Calculated properties

With PBEsol, we obtain for a nitrogen atom occupying an oxygen lattice site (next to 2 Ru and 1 W) in RuWO4 (P-42_1m) (1 in 16) a density of states within about 0.4 eV of the Fermi level of 0.277 states/eV per atom.
With PBE, we obtain for the (11-20) surface plane of In2AsSb (P3m1) (9.0 Å film) a surface energy of 0.30 J/m².
When NbC (Fm-3m) is measured, the shear modulus is 188 GPa (B1, 300 K), the Young's modulus is 580 GPa, the C11 is 620 GPa (rock salt, single crystal), the C12 is 200 GPa (rock salt, single crystal) and the C44 is 150 GPa (rock salt, single crystal). Calculations on rock-salt NbC (Fm-3m) with PET-OMat-S (machine-learned potential) yield a shear modulus (Hill average) of 149.9 GPa, a Young's modulus (Hill average) of 382.3 GPa, an elastic constant C11 of 582.2 GPa, an elastic constant C12 of 134.3 GPa and an elastic constant C44 of 114.0 GPa.
Calculations on a substitutional tellurium impurity in a sheet of As (1 in 32) with PBE yield a lattice constant a of 3.724 Å, a lattice constant b of 4.595 Å, a height between the outermost atoms of 2.891 Å, a mean distance from the doped site to its 3 nearest neighbours of 2.770 Å and a change in area per atom of -0.769 %.
With PBE, we obtain for the (10-10) surface plane of Nb3V2TaN6 (P-62m) (4.3 Å film) a mean distance to the nearest neighbour of 2.037 Å, a distance between the film's outermost nuclei of 2.825 Å and a shortest distance between two atoms of 1.963 Å.
Calculations on the (11-20) surface of In2Ga2AlAs5 (R3m) (8.4 Å film) with PBE yield a theoretical band gap of 1.08 eV.
With PBEsol, we obtain for the (001) surface of BaLa2HfO6 (P21/c) (17.4 Å film) a mean distance to the nearest neighbour of 2.183 Å, a distance between the film's outermost nuclei of 16.93 Å and a shortest distance between two atoms of 2.009 Å.
With r2SCAN, we obtain for the (010) surface plane of SnGeS2 (Cm) (3.9 Å film) an electron affinity of 3.71 eV.
With PBE+D3(BJ), we obtain for the (001) surface plane of KSbS2 (C2/c) (5.9 Å film) an ionization potential of 4.96 eV.
Calculations on neutral silicon on the palladium site (11-fold site) in Pd2PtTiSi4 (Pm) (32-atom cell, from the pure elements) with PBE (remark: doubtful: it includes the strain energy of another functional's geometry) yield a formation energy of 1.33 eV.
Calculations on a neutral S vacancy in SnSiS2Se2 (C2) (under +3% of biaxial strain in the (001) plane ({110} on the underlying tetragonal axes), 30-atom cell, from the pure elements) with MS2 (remark: doubtful: it includes the strain energy of another functional's geometry) yield a formation energy of 1.79 eV.
In experiments on La2Co3 (Cmce), the ordered moment is 0.35 μB (powder, for Co, neutron diffraction). Calculations on La2Co3 (Cmce) with PBEsol yield a density of states within about 0.4 eV of the Fermi level of 1.103 states/eV per atom, a spin polarisation near the Fermi level of -32.08 % and a largest spin moment on one atom of 0.781 μB.
With PBEsol, we obtain for neutral lithium at an interstitial site in Al2Ga3InN6 (P3m1) (36-atom cell) a largest shift of a host atom of 0.130 Å.
Experimentally, VLaO4 (I41/amd) has a = 7.457, c = 6.548 Å (powder). With PBEsol, we obtain for tetragonal VLaO4 a density of 4.696 g/cm³, a mean distance to the nearest neighbour of 1.837 Å, a lattice constant a of 7.437 Å, a lattice constant c of 6.492 Å and a mean distance from La to its 8 nearest neighbours of 2.492 Å.
With r2SCAN, we obtain for the (100) surface plane of Ni4Pd2Fe (C2/m) (4.2 Å film) (remark: doubtful: it includes the strain energy of another functional's geometry) a surface energy of 1.94 J/m².
Calculations on the (001) surface plane of C54 TiGe2 (8.8 Å film) with PBEsol yield a work function of 4.15 eV.
Measurements on BN (cubic, F-43m) find an electron affinity of -0.3 eV. With HSE06, we obtain for a two-dimensional crystal of BN (P-6m2) (4 layers) (remark: doubtful) an electron affinity of 0.94 eV.
Calculations on neutral tantalum on the aluminum site (site 2 of 2) in D022 Al3Ta (36-atom cell, Ta-rich) with PBE yield a formation energy of 1.10 eV.
Calculations on ZnS (I-4m2) (under -1% of biaxial strain in the (001) plane) with PBEsol yield a lattice constant a of 3.751 Å and a lattice constant c of 5.423 Å.
Calculations on a neutral Ru vacancy (site 3 of 3) in Ru5Pt (P-6m2) (under +1.5% of biaxial strain in the (0001) plane, 24-atom cell, Ru-rich) with PBE yield a formation energy of 3.12 eV.
Calculations on Ga4Al3ScS12 (R3) with PET-OMat-S (machine-learned potential) yield a volume of 18.7 Å³ per atom.
Calculations on LaSH (P4/nmm) with PBE yield a lowest optical phonon at the zone centre (negative if imaginary) of 93.23 cm⁻¹.
Calculations on the (100) surface plane of CaPbH4 (Pmn2_1) (7.2 Å film) with PBE yield an electron affinity of 3.10 eV.
In experiments on ZrTiO4 (alloy, Pbcn), the band gap is 3.65 eV (diffuse reflectance at room temperature). With PBE, we obtain for ZrTiO4 (I-4m2) a theoretical smallest direct gap of 2.541 eV.
With SevenNet-0 (machine-learned potential), we obtain for MgCdZnO3 (P3m1) a formation energy of -1.67 eV per atom.
Calculations on ZnCuAl4O8 (F-43m) with PBEsol yield a largest spin moment on one atom of 0.606 μB and an energy of mixing from CuAl2O4 and ZnAl2O4 in the I41/amd structure of 2.529 meV/atom.
Calculations on Cs2LiSbBr6 (Amm2) with PBE yield a formation energy of -1.36 eV per atom.
Experiment gives ScN (Fm-3m) a volume of 10.94 Å³/atom (diffraction). Calculations on cubic ScN with PBE yield a volume of 11.5 Å³ per atom.
Calculations on TaV2C3 (Immm) with rSCAN yield a theoretical band gap of 0.00 eV.
With AM05, we obtain for a neutral single vacancy in Al (Fm-3m) (27-atom cell) (remark: doubtful: the k-mesh, or the interpolation on it, may be too coarse) a density of states within about 0.4 eV of the Fermi level of 0.370 states/eV per atom.
With PET-OMAD-S (machine-learned potential), we obtain for a gallium atom occupying a germanium lattice site (next to 1 Ge and 3 Sn) in Ge3Sn (P3m1) (1 in 27) a substitution energy of 0.17 eV.
Calculations on W2Mo2S3Se5 (P3m1) with PBE+D3(BJ) yield a lattice constant a of 3.229 Å and a lattice constant c of 25.02 Å.